First-principles data

crystal; symmetry; case; functional; remark; result; experimental value
PtNiTe2; R3m; (11-20) surface, 3.9 Å film; PBEsol; -; surface energy 0.7 J/m2; -
W3SeS5; -; 2D form; GFN1-xTB (tight binding); doubtful: the cell and its end members may not have kept one structure; energy of mixing from WS2 and WSe2 as such sheets -2.390 meV/atom; -
TaWSeTe3; #6; -; WC; -; density of states within about 0.4 eV of the Fermi level 0.428 states/eV per atom; -
GeSi4; #12; neutral Si vacancy defect (Vac_{Si}) (site 2 of 4), 30-atom cell, Si-rich growth conditions; LDA; doubtful: it includes the strain energy of another functional's geometry; defect formation energy 3.5 eV; -
Pt3TiSSe7; #6; neutral Pt vacancy defect (Vac_{Pt}) (next to 2 S and 4 Se), calculated in a cell of 24 atoms; PBE; -; density of states within about 0.4 eV of the Fermi level 0.357 states/eV per atom; -
IrRuNa4O6; #5; -; PBE; -; energy of formation -1.3 eV/atom; -
MgHgSe2; P-4m2; -; PBEsol; -; mean electron mass 0.07 m_e; -
ZnHg2Te3(010) surface; #44; 13.8 Å thick film; PBE+D3; -; surface energy 0.3 J/m2; -
In4N3P; #215; -; r2SCAN; -; lattice constant a 5.225 Å; -
NbWMo; P3m1; -; vdW-DF; -; density of states within about 0.4 eV of the Fermi level 0.524 states/eV per atom; -
Ca2AsCl; P3m1; S substituting for Cl, 1 in 9; r2SCAN; -; "lattice constant a 4.334 Å; lattice constant c 7.339 Å; mean distance from the doped site to its 4 nearest neighbours 2.774 Å; change in volume per atom -0.637 %"; -
Hf4Se3S5; -; sheet; HSEsol; -; ionization energy 6.4 eV; -
Ni9PtFe2(0001) surface; #164; 12.4 Å thick film; PBE; -; net moment 1.0 μB/atom; -
frankdicksonite (BaF2); -; Sr replacing Ba (Sr_{Ba}), on 1 of 8 sublattice sites; HSE06@PBE; -; "calculated widest gap near the Fermi level 8.674 eV; calculated gap between filled and empty levels 8.674 eV"; undoped BaF2 (Fm-3m): band gap = 10.6 eV (probably a direct gap, at 298 K, by two-photon absorption)
zinc-blende HgSe(110) surface; -; 11.1 Å thick film; HSE06; -; electron affinity 4.9 eV; -
Pb2Rh3S2; #166; N replacing S (N_{S}), on 1 of 8 sublattice sites; PBEsol; -; density of states within about 0.4 eV of the Fermi level 0.469 states/eV per atom; -
Cu4Co(100) surface; #12; 3.6 Å thick film; PBEsol; -; surface energy 2.1 J/m2; -
Na3Cs; #123; -; SCAN; doubtful: it includes the strain energy of another functional's geometry; energy of formation 0.0 eV/atom; -
2H-MoTe2; -; 2D form, number of layers: 1; HSE06@PBE; -; electron affinity 3.3 eV; MoTe2 (P63/mmc): electron affinity = 4.14 eV (film, 5.6 nm, UPS valence edge combined with the Tauc gap)
B1 KF(110) surface; -; 9.4 Å thick film; PBEsol; -; surface energy 0.4 J/m2; -
As4S3Se3; #8; 2D form, number of layers: 2; PBE+D3(BJ); doubtful; electron affinity 4.5 eV; -
NiCoFe2B4; #6; -; MS2; doubtful: it includes the strain energy of another functional's geometry; energy of formation -0.3 eV/atom; -
PbSe; -; (110)-cut slab, around 9 Å in thickness; LAK; -; electron affinity 3.4 eV; -
Ga3BNP3; #38; -; PBEsol; doubtful; elastic Debye temperature 549.8 K; -
zircon-type VBiO4(110) surface; -; 10.3 Å thick film; PBEsol; -; surface energy 0.5 J/m2; -
B2 AlCo; #221; -; PBE; doubtful: it includes the strain energy of another functional's geometry; energy of formation -0.6 eV/atom; formation enthalpy = -26.4 kcal/mol (CsCl type)
InAl3N4; P3m1; -; HSEsol; -; "calculated widest gap near the Fermi level 2.462 eV; calculated gap between filled and empty levels 2.462 eV"; -
GaTlGe2Te2; #160; 2D form, number of layers: 1; r²SCAN+rVV10; doubtful: it includes the strain energy of another functional's geometry; energy of formation -0.1 eV/atom; -
B4N3P(010) surface; #8; 6.8 Å thick film; LAK; -; electron affinity 4.1 eV; -
Ge4TeSe3; #160; P replacing Te (P_{Te}), on 1 of 4 sublattice sites; PBEsol; -; substitution energy 0.2 eV; -
YBe2N2Br(11-20) surface; #187; 9.4 Å thick film; r2SCAN; doubtful: it includes the strain energy of another functional's geometry; surface energy -1.0 J/m2; -
GaIn2Sb3(11-20) surface; #156; 4.5 Å thick film; SevenNet-0 (machine-learned potential); -; surface energy 0.3 J/m2; -